Crystal, Space group, System, Method, Remark, Theoretical band gap E_g [eV], expt.
K4Po3, P63mc, -, hybrid DFT (HSE06), -, 1.12, -
potassium pentafluorotellurate, Cm, -, hybrid DFT (HSE06), -, 6.77, -
Cl4 N1 V1, P-1, -, hybrid DFT (HSE06), -, 2.66, -
Ca1 Li1 Sb1, Pnma, -, hybrid DFT (HSE06), -, 1.23, -
Ag1 Al1 Sn1 Te4, I-4, -, hybrid DFT (HSE06), -, 1.13, -
Mo2 P1 V1, I-42m, -, DFT (r2SCAN), -, 0.00, -
Hf1 O6 Sn1 Sr2, R-3, -, DFT (r2SCAN), -, 4.98, -
tetragonal indium monotelluride, -, -, hybrid DFT (HSE06), -, 0.36, "band gap = 0.4 eV (tetragonal TlSe-type, 77 K, scanning tunnelling spectroscopy)"
K2Na(BF4)3, P213, -, r2SCAN+rVV10, -, 8.57, -
In3 O6 Sc1, R3, -, hybrid DFT (HSE06), -, 3.76, -
barium zincate, P3221, -, hybrid DFT (HSE06), -, 3.98, -
cubic molybdenum monocarbide, Fm-3m, -, DFT (r2SCAN), -, 0.00, "band gap = 0 eV (NaCl type, a metal, no gap)"
NaAgAs2Te4, R-3m, -, r2SCAN+rVV10, -, 0.43, -
As2 Be1 Li2 Zn1, P-4m2, -, hybrid DFT (HSE06), -, 1.59, -
sodium alanate, Cmc21, -, hybrid DFT (HSE06), -, 2.97, -
Cs2BrCl5, P21/m, -, hybrid DFT (HSE06), -, 3.75, -
CaW2B6, Immm, -, DFT (r2SCAN), -, 0.00, -
B2 Mg1 O6 Sr2, C2/m, -, DFT (r2SCAN), -, 5.45, "optical gap = 7.21 eV (single crystal, UV cut-off edge in transmission)"
Cu1 F1 Ho1 P1, P4/nmm, -, hybrid DFT (HSE06), 4f levels left out, 0.00, -
AgZnGaTe3, C2221, start: r²SCAN, GW (G0W0@r2SCAN), -, 1.57, -
Ge1 I2 Lu2, R-3m, -, hybrid DFT (HSE06), -, 0.53, -
C2 In1 Na1 O6, C2/c, -, hybrid DFT (HSE06), -, 5.62, -
Ti2TaN3, Immm, -, DFT (r2SCAN), -, 0.00, -
RbZnScTe3, Cmcm, -, hybrid DFT (HSE06), -, 1.72, -